| Compound | Symmetry | Case | Method | Remark | Result | measured |
|---|---|---|---|---|---|---|
| zincblende GaN | - | - | DFT (PBEsol) | without LO-TO splitting | highest-frequency Γ mode without LO–TO splitting 537 cm-1 | highest zone-centre phonon = 552 cm⁻¹ |
| Ga$_{2}$Al$_{2}$N$_{3}$Sb | P3m1 | - | DFT (PBE) | - | density of states N(E) averaged over approximately E$_{F}$ ± 0.2 eV 0.161 states/eV per atom | - |
| Ag$_{3}$Zn$_{3}$Sn$_{2}$ | Pmm2 | - | DFT (r2SCAN) | - | a 4.423 Å; unit-cell edge length b 5.874 Å; lattice parameter c 5.763 Å; ρ 8.398 g/cm^3; average nearest-neighbor distance ⟨d$_{NN}$⟩ 2.794 Å | - |
| Ni$_{7}$Si$_{4}$ | P$\bar{6}$m2 | - | DFT (PBE) | - | cell volume per atom 11.6 Å³ per atom | - |
| ordered In$_{0.5}$Ga$_{0.5}$S | I222 | - | DFT (r2SCAN) | - | ΔE$_{f}$ -0.55 eV/atom | - |
| ScInN2 | R-3m | - | DFT (PBE) | without LO-TO splitting | highest-frequency Γ mode without LO–TO splitting 560 cm-1 | - |
| CuGaF$_{2}$Cl$_{2}$ | P4mm | - | SevenNet-l3i5 (machine-learned potential) | doubtful: it includes the strain energy of another functional's geometry | ΔE$_{f}$ -1.30 eV/atom | - |
| Si3H | - | sheet, +1% biaxial strain in its plane | PET-MAD-S 1.6 (machine-learned potential) | - | strain energy E$_{s}$ 1.947 meV/atom; mean in-plane stress (σ$_{xx}$ + σ$_{yy}$)/2 (negative in compression) 1.915 N/m | - |
| ordered InAs$_{0.5}$Sb$_{0.5}$ | P3m1 | pressure: 1.5 GPa | DFT (r2SCAN) | - | lowest Γ-point phonon frequency excluding acoustic modes (imaginary reported as negative) 33.17 cm-1 | - |
| zincblende SrO | F$\bar{4}$3m | - | GW (G0W0 from PBE) | - | calculated smallest valence-to-conduction band gap at the same k-point 4.941 eV | SrO (Fm-3m): smallest direct gap = 5.79 eV (at X, at an unstated temperature, by optical measurements, on a single crystal) |
| LiGaGe | P6$_{3}$mc | biaxially strained by +2% in the (0001) plane | DFT (PBEsol) | - | (0001) out-of-plane strain -0.699 % | - |
| InGa$_{2}$SbAs$_{2}$ | P3m1 | - | SevenNet-l3i5 (machine-learned potential) | without LO-TO splitting | highest-frequency Γ mode without LO–TO splitting 229 cm-1 | - |
| TiWN$_{2}$ | R$\bar{3}$m | pressure: 6 GPa | DFT (PBE) | - | a 2.988 Å; lattice parameter c 15.07 Å; ρ 11.10 g/cm^3; average nearest-neighbor distance ⟨d$_{NN}$⟩ 2.117 Å; d$_{min}$(Ti–first shell) 2.100 Å; maximum distance from Ti to its first-shell neighbors 2.100 Å | - |
| RhPtAl2 | P4/mmm | - | DFT-LDA | - | density of states N(E) averaged over approximately E$_{F}$ ± 0.2 eV 0.397 states/eV per atom; mean Fermi velocity ⟨v$_{F}$⟩ 6.249 10⁵ m/s | - |
| AsSb$_{3}$Se$_{2}$Te$_{4}$ | Pm | - | PBE+D3(BJ) | - | calculated bandgap 0.20 eV | - |
| Hf$_{3}$SnO$_{8}$ | P2/m | pressure: 3 GPa | DFT (PBE) | - | cell volume per atom 12.5 Å³ per atom | - |
| TaC | P-62m | - | DFT-LDA | - | ρ 13.72 g/cm^3; average nearest-neighbor distance ⟨d$_{NN}$⟩ 2.141 Å; a 5.215 Å; lattice parameter c 2.974 Å; average C-site bond length (5 nearest neighbors) 2.161 Å | TaC (cubic, Fm-3m): density = 14.5 g/cm³ (293 K) |
| MnFe$_{2}$Co | Pmmm | uniaxially strained by -1.5% along [100] | MEAM (force field) | - | cell volume per atom 11.6 Å³ per atom | - |
| HgCd4S3Se2 | R3m | - | MACE-MPA-0 (machine-learned potential) | - | isotropic shear modulus μ (Hill approximation) 13.01 GPa; Hill-averaged Young's modulus 35.61 GPa; C$_{11}$ 67.43 GPa; C$_{12}$ 35.59 GPa; C$_{13}$ 31.56 GPa; C$_{33}$ 73.21 GPa | - |
| hcp Ag | P6$_{3}$/mmc | - | RPBE | - | density of states N(E) averaged over approximately E$_{F}$ ± 0.2 eV 0.278 states/eV per atom; mean Fermi velocity ⟨v$_{F}$⟩ 13.74 10⁵ m/s | - |
| InPS$_{2}$Te$_{2}$ | C2 | biaxially strained by -3% in the (001) plane | GW (G0W0 from PBE) | - | calculated smallest valence-to-conduction band gap at the same k-point 0.911 eV | - |
| RuWO$_{5}$ | Amm2 | biaxially strained by +0.75% in the (100) plane | PET-OMat-S (machine-learned potential) | - | cell volume per atom 13.6 Å³ per atom | - |
| CdSn2GeO4 | Cm | at 1.5 GPa | optB88-vdW | - | cell volume per atom 16.3 Å³ per atom | - |
| Au$_{4}$In$_{7}$Bi | Amm2 | - | PET-OMat-S (machine-learned potential) | - | isotropic shear modulus μ (Hill approximation) 13.80 GPa; Hill-averaged Young's modulus 37.74 GPa; Poisson's ratio (Hill) 0.367; polycrystalline longitudinal sound velocity 2.603 km s⁻¹; polycrystalline shear wave velocity 1.192 km s⁻¹; Debye characteristic temperature from elastic data 135.6 K | - |